First-principles data

Within HISS+SOC, Ca₄S₃Se in Pm3̄m is found to have a calculated direct gap Eg,dir of 3.693 eV.

W₂Rh in Fd3̄m (constrained to the Cr₂Rh lattice) was studied in HSE06, where its mean density of states in a window of roughly ±0.2 eV centred on EF equals 0.423 states/eV per atom.

Mg₂Si₂PSb₃ in C2 was studied in PBEsol+D3(BJ), where its atomic volume equals 26.8 Å³ per atom.

Within BEEF-vdW, GeSiCSn in P-4m2 is found to have an atomic volume of 18.9 Å³ per atom.

Ti₄Zr₄BiSb₃ in Amm2 was studied in SOGGA, where its atomic volume equals 20.5 Å³ per atom.

Within HSE06, Ba₂AuInO₄ in P4/mmm is found to have an Im(ñ) at 589 nm of 0.000.

Within rVV10, Be₄TeS₃ in Pm is found to have a lowest Γ-point phonon frequency excluding acoustic modes (imaginary reported as negative) of 96.01 cm^-1.

Within HSE06, ZnCdAlGa₃O₈ in P1̄ is found to have a density ρ of 6.061 g/cm3, an average nearest-neighbor distance ⟨dNN⟩ of 1.922 angstrom, a unit-cell edge length a of 5.861 angstrom, a cell parameter along the b axis of 5.891 angstrom, a unit-cell parameter c of 5.933 angstrom and a mean bond length at the Ga site for 4-fold coordination of 1.922 angstrom.

Zr₃S₂SeTe₃ in R3 was studied in optB86b-vdW (remark: doubtful: it includes the strain energy of another functional's geometry), where its ΔEf equals -1.24 eV per atom.

Within PBE0, sodium hydrogen sulfide in I4/m (under biaxial strain of +2.4% in the (001) plane) is found to have a calculated direct gap Eg,dir of 4.637 eV.

silver hexafluoroantimonate in R3̄ was studied in QSGW, where its calculated energy gap equals 7.12 eV.

Within PBEsol, CoIn2SnBi in P3m1 is found to have an atomic volume of 24.0 Å³ per atom.

Within LDA, Al₃PAsSb in Cm (remark: doubtful) is found to have an orientationally averaged effective hole mass (harmonic average) of 0.408 m_0.

Au3Cu5 in Cmmm (+2.4% biaxial strain in the (001) plane, other dimensions held) was studied in r2SCAN, where its lowest Γ-point phonon frequency excluding acoustic modes (imaginary reported as negative) equals 58.56 cm^-1.

hafnium trisulfide in P2₁/m ([100]–[010] shear strain: +1.8%) was studied in TASK, where its calculated energy gap equals 1.85 eV. In experiments on unstrained HfS3 (ZrSe3 type, P21/m), the optical gap is 2.8 eV (optical absorption).

scandium tantalate in C2/c was studied in r2SCAN, where its atomic volume equals 11.0 Å³ per atom.

Lu5YO9 in P31m was studied in r²SCAN0, where its atomic volume equals 12.7 Å³ per atom.

Zr2CO in P4/mmm was studied in r2SCAN (remark: doubtful: the cell and its end members may not have kept one structure), where its ΔH_mix relative to ZrC (Fm3̄m) and ZrO (Fm3̄m) equals -143.8 meV atom⁻¹.

Within PBEsol, W4TaN5 in P-6m2 is found to have an atomic volume of 10.2 Å³ per atom.

LiBa₂NTe in P4/mmm was studied in PET-OMAD-S (machine-learned potential), where its polycrystalline shear modulus in the Voigt-Reuss-Hill approximation equals 33.95 GPa, its polycrystalline Young's modulus (Hill) equals 79.50 GPa, its elastic modulus C11 equals 100.7 GPa, its elastic modulus C12 equals 30.55 GPa, its elastic modulus C13 equals 7.34 GPa and its elastic modulus C33 equals 78.26 GPa.

Within SevenNet-0 (machine-learned potential), Cu₄Si₂S₄TeSe in Cm is found to have an atomic volume of 19.8 Å³ per atom.

Y₂ScRh₃Ni₃In₃ in Imm2 (under biaxial strain of -0.5% in the (010) plane) was studied in HSE12s, where its calculated energy gap equals 0.00 eV.

Within SOGGA11, SrAu₂In in R3̄m is found to have a ΔEf of -0.53 eV per atom.

Ca2SeTe in P4/mmm was studied in N12, where its atomic volume equals 28.4 Å³ per atom.

Ti₄RuCu in P4/mmm was studied in r²SCAN+SOC, where its ΔEf equals -0.33 eV per atom.

Within PBEsol, Cs₄Au₂SbP in Amm2 is found to have a ΔEf of -0.48 eV per atom.

Within vdW-DF2, Ti₃RuCN₃ in P4mm is found to have a mean density of states in a window of roughly ±0.2 eV centred on EF of 0.450 states/eV per atom.

TiVAl2 in P4/mmm was studied in PBEsol+DMFT, where its maximum long-time d-shell magnetic moment in the paramagnetic phase equals 0.296 μB, its largest equal-time local magnetic moment of any d shell equals 1.882 μB and its ratio of the quasiparticle effective mass to the band mass equals 1.326.

Within r2SCAN, Zr₆InSi in Pm3̄ is found to have a mean density of states in a window of roughly ±0.2 eV centred on EF of 1.239 states/eV per atom.

SrCu2Si2 in Fmmm was studied in LDA, where its atomic volume equals 16.3 Å³ per atom. In experiments on SrCu2Si2 (I4/mmm), the volume is 17.64 Å³/atom (diffraction).

Within HSE12, strontium disulfide in I4/mcm is found to have a calculated direct gap Eg,dir of 3.338 eV.

Hf₃PtSe₈ in P3̄m1 was studied in HSEsol+SOC, where its calculated direct gap Eg,dir equals 1.592 eV.